Simulation summary

Task: estimate the PBE result for Li2ZrF6 in P-31m (remark: the highest polar mode's).
Answer: zone-center transverse-optic mode frequency ω_TO 471 cm-1

Q: What does BEEF-vdW give for SrGeO₃ in Pm-3m?
A: The formation enthalpy is -2.18 eV atom⁻¹.

Task: estimate the HSE06+D3 result for Ba₃NiTa₂O₉ in P-3m1.
Answer: high-frequency dielectric constant ε_∞ 4.36

Task: estimate the SCAN result for pyrite-type RhSe2 in Pa-3.
Answer: lattice parameter a 6.026 Å
Experiment gives it a = 6.002 Å (pyrite).

Task: estimate the LDA result for chalcopyrite AgGaSe2 in I-42d.
Answer: volume per atom 23.5 Å³ per atom
Experimentally, AgGaSe2 (I-42d) has a volume of 24.42 Å³/atom (diffraction).

Q: What does HSE06+D3 give for spinel-type K₂Hg(CN)₄?
A: The computed E_g^dir is 7.56 eV.

Task: estimate the SCAN result for KCu₃S₂ in C2/m.
Answer: volume per atom 17.5 Å³ per atom
Experimentally, it has a volume of 18.23 Å³/atom (diffraction).

Task: estimate the r²SCAN0 result for LiSrAl3N4 in P-1.
Answer: volume per atom 11.3 Å³ per atom

Q: What does LAK give for mullite-type BiMn₂O₅?
A: The computed bandgap is 1.76 eV.
In the lab, BiMn2O5 (Pbam) shows a band gap of 1.2 eV (approximate value).

Q: What does LAK give for D03-ordered Fe₃Al?
A: The magnetic moment is 2.04 μ_B/atom.
In the lab, it shows a saturation moment per atom of 1.3 μB.

Task: estimate the PET-MAD (a learned potential that was trained on r²SCAN), at its own relaxed structure and not DFT's result for SnF₄ in I4/mmm.
Answer: volume per atom 13.2 Å³ per atom
Measurements on it find a volume of 13.01 Å³/atom (diffraction).

Task: estimate the revPBE+D3 result for FeB-type ZrSi.
Answer: volume per atom 16.9 Å³ per atom
Measurements on it find a volume of 17.41 Å³/atom (diffraction).

Task: estimate the r²SCAN+U result for Cr2O3 in R-3c (remark: the highest polar mode's).
Answer: zone-center transverse-optic mode frequency ω_TO 612 cm-1

Q: What does revPBE give for FeCr2O4 in Fd-3m?
A: The formation enthalpy is -1.59 eV atom⁻¹.
Experimentally, it has a formation enthalpy of -1444.7 kJ/mol (chromite, 298 K).

Q: What does r²SCAN+D3 give for zinc-blende HgTe?
A: The lattice parameter a is 6.532 Å.
When it is measured, a = 6.456 Å (zincblende, 300 K).

Q: What does RPBE give for CdSiP₂ in I-42d?
A: The G_iso is 38.3 GPa, the effective isotropic Young modulus Y is 96.8 GPa, the ν_iso is 0.265, the elastic tensor component C11 is 109 GPa, the elastic tensor component C12 is 46.6 GPa and the elastic tensor component C13 is 53.7 GPa.